Calculated properties

Formula  Space group  Case  Functional  Result  measured
Fe3Li2MoO8  C2  -  r2SCAN+U  net magnetic moment μ 0.07 μB per atom  -
As2Cu2Y  I4/mmm  -  DFT (r2SCAN)  mass density 6.96 g/cm^3; formation energy with respect to competing phases 125 meV atom⁻¹; cohesive energy (E_coh) 4.15 eV per atom; density of states at the Fermi level 0.28 per eV per atom  -
Lu4O12Sn3  P-1  -  an optimally tuned hybrid (PBE-based, with a spin-orbit correction)  calculated direct–fundamental bandgap difference (optimally tuned hybrid functional) 0.09 eV  -
Gd2Zr2N3  C2/m  -  DFT (r2SCAN)  mass density 8.05 g/cm^3; formation energy with respect to competing phases 41 meV atom⁻¹; cohesive energy (E_coh) 6.43 eV per atom; density of states at the Fermi level 0.28 per eV per atom  -
SrSn2P2  P-3m1  -  DFT (r2SCAN)  mass density 4.59 g/cm^3; cohesive energy (E_coh) 3.59 eV per atom  -
Au2O3  Fdd2  -  DFT-PBE  enthalpy of formation -0.07 eV per atom  formation enthalpy = -3 kcal/mol
Pd2SrTl2  I4/mmm  -  DFT (r2SCAN)  net magnetic moment μ 0.00 μB per atom  -
F6LiNi2  P312  -  r2SCAN+U  net magnetic moment μ 0.56 μB per atom  -
LuN2Th  I4_1/amd  -  DFT (r2SCAN)  volume per atom 15.4 A^3/atom  -
Cs2K3RbSb2  P-4m2  -  hybrid DFT (HSE06)  calculated direct gap Eg^dir 1.57 eV  -
AuBrCl2Cs  I4/mmm  -  HSEsol  calculated band-gap energy 1.69 eV  -
InNbTe4Tl2  I-42m  -  r2SCAN+rVV10  G-modulus 7 GPa; Young's modulus of elasticity 20 GPa  -
SrSbAs  Cmcm  -  r2SCAN+rVV10  mass density 5.53 g/cm^3; formation energy with respect to competing phases 5 meV atom⁻¹; cohesive energy (E_coh) 3.48 eV per atom; density of states at the Fermi level 0.31 per eV per atom  -
WOCl3  P-1  -  r2SCAN+rVV10  G-modulus 12 GPa; Young's modulus of elasticity 30 GPa  -
cubic double perovskite CaO6Sr2W  -  -  r2SCANh  volume per atom 14.0 A^3/atom  CaO6Sr2W (P21/c): volume = 13.84 Å³/atom (293 K, diffraction)
chalcopyrite MgP2Si  -  -  r2SCAN+rVV10  enthalpy of formation -0.52 eV per atom  -
CuO6Sr2Te  I4/m  -  DFT-PBE  largest site-resolved magnetic moment 0.60 μB; net magnetization 0.09 T; E(lowest non-FM order) − E(FM) 5 meV per magnetic atom  ordered moment = 0.69 μB (tetragonal double perovskite, powder, for Cu, 1.5 K, neutron diffraction)
AuNa3Te  P4/nmm  -  hybrid DFT (HSE06)  calculated band-gap energy 0.00 eV  -
F2LiO2P  Cc  -  PBE0  volume per atom 13.4 A^3/atom  -
Li4Mn2N6Sr3  C2/m  -  DFT (r2SCAN)  net magnetic moment μ 0.00 μB per atom  -
MgO2Ti2  R-3m  -  DFT (r2SCAN)  mass density 4.59 g/cm^3; cohesive energy (E_coh) 5.68 eV per atom; density of states at the Fermi level 0.296 per eV per atom  -
MnNaO2  I4_1/amd  -  r2SCAN+U  volume per atom 10.4 A^3/atom  MnNaO2 (C2/m): volume = 10.70 Å³/atom (diffraction)
CsCl-type TlY  Pm-3m  element: Tl  DFT (r2SCAN)  binding energy Eb of the least strongly bound thallium atom 1.11 eV; V(pristine) − V(with one vacancy) for the most weakly bound Tl atom 11.4 Å³; change in net cell magnetisation due to a single neutral Tl vacancy 2.61 μB  -
VReCl6  R3  -  r2SCAN+U  calculated direct gap Eg^dir 1.29 eV  -
AlCdNiO4  C2/c  -  a study of an altermagnet's splitting in HSE06 (with r2SCAN+U's k-mesh correction)  HSE06-calculated average altermagnetic (AM) splitting of opposite-spin bands 0.055 eV  -
Ti2PtCu  I4/mmm  -  DFT (r2SCAN)  net magnetic moment μ 0.00 μB per atom  -
Ca4La2Na4O9  Cmmm  -  DFT (r2SCAN)  volume per atom 15.2 A^3/atom  -
BrF7Si2  P1  -  rev-vdW-DF2  net magnetic moment μ 0.00 μB per atom  -
double perovskite AlNbO6Sr2  -  -  the RPA on formation and cohesion (on PBEsol's orbitals)  formation energy from exact exchange plus RPA correlation (EXX+RPA) -3.24 eV per atom  -
AuCr2Pt  I4/mmm  -  DFT-PBE  net magnetic moment μ 0.00 μB per atom  -
CoCs2Se2  Ibam  -  r2SCAN+rVV10  mass density 4.68 g/cm^3; formation energy with respect to competing phases -42 meV atom⁻¹; cohesive energy (E_coh) 3.41 eV per atom  -
K3PO4  I-42m  -  DFT (r2SCAN)  volume per atom 17.3 A^3/atom  -